DFT results

DFT-PBEsol gives tetragonal C1 Ni3 Ta8 (#89) a lowest optical-branch frequency at the BZ center (negative for an imaginary mode) of -187.9 1/cm. In experiments on KLi6BiO6 (R-3m), the volume is 10.65 Å³/atom (293 K, diffraction). PET-OMAD-S (machine-learned potential) gives KLi6BiO6 (R-3m) an average volume per atom of 10.6 Å³ per atom. vdW-DF2 gives MgBiSbF12 (P1) (remark: doubtful) an orientationally averaged effective hole mass (harmonic average) of 6.890 mₑ. PET-MAD-S 1.6 (machine-learned potential) gives vanadium aluminum carbide MAX phase (#194) (+1.5% uniaxial strain along [1-100]) a lowest optical-branch frequency at the BZ center (negative for an imaginary mode) of 106.5 1/cm. DFT-r2SCAN gives tetragonal Ag1 Au1 Cu2 (#139) a ΔEf of 0.01 eV/atom. DFT-HSE06 predicts that tetragonal O4 Sn1 Zr1 (#109) has an average volume per atom of 12.4 Å³ per atom. SevenNet-l3i5 (machine-learned potential) predicts that rhombohedral Ca1 Mn1 O6 Si2 (#148) (remark: without LO-TO splitting) has an ω_max(Γ) of 1062 1/cm. HSE12+SOC predicts that HgSnZn2Te4 (I-4) has an average volume per atom of 34.2 Å³ per atom. SOGGA predicts that monoclinic RbHS (rubidium hydrosulfide) (#11) has a mean clamped-ion dielectric constant of 2.845 and a mean long-wavelength refractive index of 1.687. DFT-PBEsol predicts that orthorhombic InPO4 (indium phosphate) (#20) has an aggregate compressional wave velocity VP of 2.331 km/s, a transverse elastic wave velocity in the polycrystal of 1.559 km/s and a θD from the mean sound velocity of 203.3 K. DFT-PBEsol gives cubic Al3 B1 N4 (#215) (at 4.5 GPa) a lowest optical-branch frequency at the BZ center (negative for an imaginary mode) of 331.8 1/cm, a mean clamped-ion dielectric constant of 4.861, a mean long-wavelength refractive index of 2.205 and a signed birefringence (nε − nω) of 0.000. DFT-r2SCAN predicts that cubic Cu4 Nb1 Rh1 (#216) (at 3 GPa) has an average volume per atom of 12.5 Å³ per atom. DFT (LDA) predicts that trigonal O6 Pb1 Ra1 S1 (#149) has a ΔEf of -1.64 eV/atom. DFT (LDA) gives tetragonal Ag2 Ge1 Te4 Zn1 (#121) a ΔEf of -0.08 eV/atom. DD-r2SCANH gives tetragonal Ag1 Cl4 In1 (#82) (at 3 GPa) a theoretical minimum vertical band gap of 5.131 eV. DFT (LDA) gives rhombohedral Al2 B1 Ga1 P4 (#160) a ΔEf of -0.35 eV/atom. PBEsol+SOC gives CoB (P63/mmc) (on the lattice of PtB) a net magnetization of 0.00 μ_B/atom. PET-MAD-S 1.6 (machine-learned potential) gives Hf2Ge (I4/mcm) (+1% uniaxial strain along [110], other dimensions held) an E(ε) − E(0) of 1.252 meV/atom and a σ (uniaxial, tension positive) of 2.145 GPa. MACE-MPA-0 (machine-learned potential) gives Co5Al4Ge (P4/mmm) an elastic stiffness c44 of 124.1 GPa, a Hill-averaged Poisson ratio of 0.276, an aggregate compressional wave velocity VP of 6.940 km/s, a transverse elastic wave velocity in the polycrystal of 3.859 km/s and a θD from the mean sound velocity of 565.0 K. DFT-HSE06 gives Ba2IrZnO6 (Fm-3m) (remark: not the ground state) a net magnetization of 0.30 μ_B/atom. PBEsol+D3(BJ) predicts that hexagonal Br2 F1 La1 (#194) (remark: doubtful: it relaxed to a cell whose proportions differ from the given one's by over 8%) has an average volume per atom of 24.3 Å³ per atom. DFT-r2SCAN predicts that Z-phase TaCrN (#129) (+1.5% biaxial strain in the (001) plane, other dimensions held) (remark: without LO-TO splitting) has an ω_max(Γ) of 572 1/cm. WC gives orthorhombic Hf1 N2 Ti2 (#71) a N(E) within ~0.2 eV of EF of 0.397 states/eV per atom. DFT-r2SCAN gives GaAl4As3N2 (R3m) a density of 4.053 g/cm3, a ⟨dNN⟩ of 2.127 angstrom, a lattice constant a of 3.666 angstrom, a lattice constant c of 45.46 angstrom and a mean bond length between the N site and its 4 nearest neighbours of 2.105 angstrom. WC gives orthorhombic Mo1 Ta7 (#65) (-2.4% biaxial strain in the (010) plane, other dimensions held) a N(E) within ~0.2 eV of EF of 1.118 states/eV per atom. PET-OMAD-S (machine-learned potential) predicts that tetragonal Be1 Cd1 Ge2 P4 (#82) has a lowest optical-branch frequency at the BZ center (negative for an imaginary mode) of 88.53 1/cm, a κl,avg (300 K) of 17.61 W/m·K, a phonon thermal conductivity κph in the plane normal to c at 300 K of 18.69 W/m·K, a lattice thermal conductivity parallel to c (300 K) of 15.46 W/m·K and a Tr(κL)/3 at 300 K with zero isotopic mass variance of 18.97 W/m·K. DFT-r2SCAN predicts that Pt5Rh (P4/mmm) has a N(E) within ~0.2 eV of EF of 1.711 states/eV per atom, an orientationally averaged unscreened plasma frequency of 7.169 eV, an in-plane Drude plasma frequency of 7.490 eV, a c-axis unscreened plasma energy of 6.479 eV, a ρ0λ averaged over transport directions of 4.510 10⁻¹⁶ Ω m² and a product of resistivity and electron mean free path in the ab plane of 4.027 10⁻¹⁶ Ω m². DFT-r2SCAN gives orthorhombic As1 Ga5 P1 Sb3 (#44) (on the lattice of Al5PAsSb3) a ⟨dNN⟩ of 2.554 angstrom and a mean bond length between the Ga site and its 4 nearest neighbours of 2.572 angstrom. optB88-vdW predicts that half-Heusler TiCoAs has a ΔEf of -0.82 eV/atom. RPA@r2SCAN gives monoclinic B2 C1 Mg2 (#12) (remark: doubtful: it includes the strain energy of another functional's geometry) an energy of mixing ΔE_mix (reference states: Mg2C3 and Mg2B3, both in space group C2/m) of -87.61 meV/atom. DFT-r2SCAN gives In2S2Te (I41md) an orientationally averaged effective hole mass (harmonic average) of 2.206 mₑ. DFT-PBEsol gives RbCd2BO3Cl2 (R32) a mean clamped-ion dielectric constant of 2.566, a mean long-wavelength refractive index of 1.602 and a signed birefringence (nε − nω) of -0.009.